First-principles data

| Compound | Space group | System | measured | Functional | Result |
|---|---|---|---|---|---|
| tetragonal Sr3Cu2O4Br2 | I4/mmm | - | - | r²SCAN, from the optical spectrum | Drude plasma frequency 2.96 eV |
| In2ZrSi3O9 | P63/m | - | - | DFT-r2SCAN | highest hole effective mass in any crystal direction 1.37 m0; vertical energy spacing from the valence band edge to the next band below 0.42 eV; minimum energy separation to the next conduction band for states near the CBM 0.34 eV; minimum splitting between the top two valence bands near the VBM 0.17 eV; energy of the lowest opposite-spin conduction state above the conduction band minimum 0.00 eV; energy separation between the VBM and the opposite-spin valence band edge 0.00 eV |
| orthorhombic RbAlTiO4 | Pnn2 | NSP calculation | - | DFT-r2SCAN | ΔE_f -3.05 eV atom⁻¹ |
| KBiTi2O6 | P3 | - | - | DFT-HSE06 | mean atomic volume 16.4 Å3/atom |
| trigonal PbF2 | P-3m1 | - | - | r²SCAN+rVV10 | magnetization M 0.00 μ_B/atom |
| tetragonal SrNiN | P4_2/mmc | - | - | anisotropic Eliashberg theory in r²SCAN | anisotropic Eliashberg T_c (r2SCAN) 0.0 K |
| monoclinic Sr3Ta2O8 | Pm | - | - | DFT-r2SCAN | static ε_r 37.5 |
| tetragonal Ru2GaAl2 | I4mm | - | - | DFT-r2SCAN | ρ_ph(300 K) along the best-conducting direction (r2SCAN) 8.28 μΩ cm; ratio of the largest to the smallest principal resistivity calculated with r2SCAN 3.28; electrical resistivity due to phonon scattering at 77 K, calculated with Ziman's formula and the r2SCAN functional 1.33 μΩ cm; temperature coefficient of the phonon-limited resistivity at 300 K in r2SCAN 0.383 % per K; Drude scattering time τ at 300 K 24.9 fs; intraband plasma energy at the r2SCAN level 4.27 eV |
| LiSrBiSe3 | Imm2 | - | - | DFT-HSE06 | calculated bandgap energy 1.31 eV |
| tetragonal CuCl | I4_1/amd | - | CuCl (F-43m): cohesive energy 3.16 eV per atom (heats of formation); CuCl (γ, zincblende, F-43m): density 4.14 g/cm³ | DFT-r2SCAN | density 3.85 g cm⁻³; E_compound − E_competing phases 69 meV per atom; cohesive energy per atom 3.13 eV atom⁻¹ |
| orthorhombic BiBrF2 | Aem2 | - | - | HSE06 with spin-orbit coupling | HSE06 Rashba coefficient α_R at the VBM 0.09 eV Å; overall single-axis fraction of the CBM spin texture (HSE06) 97 %; direct–fundamental bandgap difference ΔE_g in HSE06 with SOC 0.29 eV; overall proportion of VBM spin polarization along one axis from HSE06 100 %; valley splitting energy at the top of the valence band with the HSE06 hybrid functional 0.000 meV |
| rock-salt ZnO | - | carriers: electrons | - | full matrix elements in PBEsol, on HSE06's bands | μ_n computed using full matrix elements 410 cm² V⁻¹ s⁻¹ |
| triclinic Li3Ge4Cl11 | P-1 | - | - | r²SCAN+D4 | ΔE_f -1.29 eV atom⁻¹ |
| tetragonal FeSe | P4/nmm | - | - | DFT-HSE06 | calculated minimum direct band gap 1.65 eV |
| tetragonal LiAgHgI4 | I-4 | - | - | r²SCAN+rVV10 | ΔE_f -0.60 eV atom⁻¹ |
| Tl2InBr2Cl | P-3m1 | - | - | r²SCAN+rVV10 | lowest optic-mode frequency ω_opt,min -21 cm⁻¹; highest Γ-point phonon frequency including LO–TO splitting 139 cm⁻¹ |
| BaMgS2 | Cmc21 | - | - | DD-r²SCANH with spin-orbit coupling | calculated bandgap energy 4.11 eV |
| orthorhombic NaTiON | Pmmn | - | - | r²SCAN, averaged at 300 K | ⟨m_h*⟩ 0.64 m0 |
| cubic TlI | Fm-3m | - | TlI (Cmcm): band gap 2.87 eV (single crystal, 2 K, polarised reflectance) | G0W0 with spin-orbit coupling | calculated bandgap energy 2.86 eV |
| triclinic Al(N3)Cl2 | P-1 | - | - | r²SCAN, of the electrons alone, at long wavelengths | refractive index anisotropy (Δn) 0.352; refractive index 1.759 |
| cubic Cs2NiBr6 | Fm-3m | - | - | r²SCAN+rVV10 | magnetization M 0.00 μ_B/atom |
| rhombohedral LiCuH2 | R-3m | - | - | DFT-r2SCAN | density 3.39 g cm⁻³ |
| tetragonal NbO(PO4) | - | - | - | r²SCAN+rVV10 | ΔE_f -2.73 eV atom⁻¹ |
| cubic TiAuGa | F-43m | - | - | DFT-r2SCAN | ΔE_f -0.47 eV atom⁻¹ |
| SmPdSn | Pnma | - | - | r²SCAN, harmonic | high-to-low edge ratio of the lowest-lying vibrational band gap at the r2SCAN level (1 if no gap opens) 1.12; maximum phonon wavenumber at the r2SCAN level 187 cm⁻¹; lowest optical phonon frequency ω_opt(Γ) in r2SCAN (< 0 if imaginary) 59 cm⁻¹; Sn phonon band center from r2SCAN 125 cm⁻¹; RMS displacement of Sn along one axis at 298 K (r2SCAN) 0.088 Å; RMS displacement of Sn along one axis at 0 K (r2SCAN) 0.0373 Å |
| MgCdSi2Se6 | C2 | - | - | r²SCAN with independent particles and HSE06's gap | IPA optical dielectric constant 5.46; reciprocal dispersive power 13.9; spread of the absorption onset energy E_onset between polarisations 0.20 eV; maximum theoretical power conversion efficiency (PCE) of a solar absorber layer 500 nm thick 1.3 %; linear absorption coefficient at a wavelength of 589 nm 0.00 per μm |
| trigonal PdSb5 | P-3m1 | - | - | linear response in PBEsol | electron-phonon coupling constant 0.99 |
| hexagonal LuCl3 | P6_3/mmc | - | LuCl3 (C2/m): formation enthalpy -227.8 kcal/mol (298 K, solution calorimetry) | rev-vdW-DF2 | ΔE_f -2.30 eV atom⁻¹ |
| KMgSb | P4/nmm | - | - | r²SCAN+rVV10 with independent particles and r²SCAN+rVV10's gap | IPA optical dielectric constant 7.46; spread of the absorption onset energy E_onset between polarisations 0.42 eV |
| rhombohedral HfAs2O7 | R-3 | - | - | DFT-r2SCAN | calculated bandgap energy 4.90 eV |
| monoclinic BaV2O6 | C2/m | - | - | r²SCAN+rVV10 | mean atomic volume 12.6 Å3/atom |
| In2O2(CN2) | P-3m1 | - | - | DFT-r2SCAN | highest hole effective mass in any crystal direction 3.38 m0; vertical energy spacing from the valence band edge to the next band below 0.98 eV; smallest direct gap between the first and second conduction bands near the band edge 2.25 eV; minimum splitting between the top two valence bands near the VBM 0.07 eV |